Simulation summary

formula	symmetry	system	theory	remark	mean atomic volume [Å³ per atom]	observed
Na2ScBiSe2S2	#10	+1% biaxial strain in the (001) plane	DFT (r2SCAN)	-	23.8	-
uranium dibismuthide	#129	-	HISS	not the ground state; doubtful	31.8	volume = 29.33 Å³/atom (diffraction)
ZnAl4P4S	#160	-	hybrid DFT (HSE06)	-	20.4	-
In2Al4As5Sb	#156	at 2 GPa	hybrid DFT (HSE06)	-	25.0	-
Cs2BaCd2S4	#12	-	hybrid DFT (HSE06)	-	32.8	-
FePdNi	#12	-	EAM (force field)	doubtful: it relaxed to a cell whose proportions differ from the given one's by over 8%	12.6	-
W2Mo2S5Te3	P3m1	-2.4% uniaxial strain along [11-20]	rev-vdW-DF2	-	20.1	-
Ag3Cd2AsO6	#12	-	MACE-MPA-0 (machine-learned potential)	-	14.9	-
AgPbSeBr	#129	-	rVV10	-	37.6	-
TaNb2Ni2Al7	#8	+1% biaxial strain in the (100) plane	MACE-MPA-0 (machine-learned potential)	-	15.3	-
AlSe	Pnnm	-	DFT (r2SCAN)	-	26.6	-
KHCl2	#166	-	r2SCAN+D3(BJ)	-	29.4	-
Ti3NbMn4	#47	-	DFT (r2SCAN)	-	13.3	-
SnHg2Zn2S5	C2221	-	DFT (r2SCAN)	-	24.5	-
NbPt3	P21/m	at 10 GPa	DFT (PBEsol)	-	14.9	NbPt3 (P21/m) at ambient pressure: volume = 15.35 Å³/atom (diffraction)
TaNb2Cr2N5	#44	at 15 GPa	hybrid DFT (HSE06)	-	9.5	-